According to vdW-DF-cx, ordered In0.5Al0.5N in Pmc21 (-0.8% biaxial strain in the (010) plane) has a calculated band gap of 1.39 eV. Experimentally, In0.5Al0.5N (alloy, wurtzite, P63mc) has an optical gap of 2.56 eV (film, sputtered on sapphire, degenerate n-type 10^20-10^21 cm-3, Burstein-Moss shifted). At the PET-OMAD-S (machine-learned potential) level, SnHgS2 in P-3m1 (remark: without LO-TO splitting) shows a highest-frequency Γ mode without LO–TO splitting of 337 cm^-1. According to B1WC, Cs2Cd2SPo2 in C2/m has a calculated band gap of 1.79 eV. At the LDA level, Ta2NbGe6 in C222 shows a D(E) averaged from about 0.2 eV below to about 0.2 eV above E_F of 0.397 states/eV per atom. According to rVV10, CuO in P3221 has a mean atomic volume of 10.0 Å³ per atom. In experiments on CuO (C2/c), the volume is 10.13 Å³/atom (diffraction). At the r2SCAN+rVV10 level, Cd3SnTe4 in R-3m shows a D(E) averaged from about 0.2 eV below to about 0.2 eV above E_F of 0.151 states/eV per atom. At the MACE-MPA-0 (machine-learned potential) level, Ru2PtNi in Cmmm shows a bulk elastic modulus of 280 GPa. At the GFN1-xTB (tight binding) level, WSi5C6 in P3m1 shows a mean atomic volume of 11.7 Å³ per atom. At the PBEsol level, Li2RhSb in F-43m shows a formation energy from the elements of -0.55 eV atom⁻¹. At the r2SCAN+D4 level, ordered Sr0.5Ca0.5Bi2O4 in Cm (+1.2% biaxial strain in the (100) plane) shows a calculated minimum vertical band gap of 3.216 eV. At the r2SCAN+D4 level, CuBC4N4 in P-43m (-2.4% biaxial strain in the (001) plane) shows a strain energy of 1.225 meV/atom and an average in-plane stress (tensile positive) of -0.518 GPa. According to r2SCAN, CrMo2Co6Zn3 in Cmmm has a mean atomic volume of 11.7 Å³ per atom.